* orthorhombic S$_2$SeZn$_3$ in #44: BLYP volume per atom 22.8 Å³/atom
* zircon-type ScPO4 in I41/amd: PBE volume per atom 10.8 Å³/atom; vs experiment: volume 10.43 Å³/atom (diffraction)
* alpha-quartz GeO$_2$ in #154: PBEsol volume per atom 13.6 Å³/atom; vs experiment: volume 13.53 Å³/atom (diffraction)
* orthorhombic Al$_2$InP$_3$ in #44: PET-OMAD-S (machine-learned potential) volume per atom 21.9 Å³/atom
* Sn2Ge6S3Se5 in Pm: LDA volume per atom 21.9 Å³/atom
* Sn2HfGe3Si2O16 in Pmm2: PBEsol volume per atom 10.1 Å³/atom
* RuNiAl2 in P4/mmm: PBEsol volume per atom 12.5 Å³/atom
* triclinic OS$_5$Si$_2$Sn in #1: PBE+D3 volume per atom 22.3 Å³/atom
* orthorhombic ordered Sn$_{0.25}$Si$_{0.5}$Ge$_{0.25}$O$_2$ in #47: MACE-MPA-0 (machine-learned potential) volume per atom 9.6 Å³/atom
* tetragonal CNTa$_2$ in #123: PET-OMAD-S (machine-learned potential) volume per atom 10.7 Å³/atom
* tetragonal B$_2$CLuNi$_2$ in #139: MACE-MPA-0 (machine-learned potential) volume per atom 10.5 Å³/atom
* TaNb5CN2 in Cm: PET-OMat-S (machine-learned potential) volume per atom 13.9 Å³/atom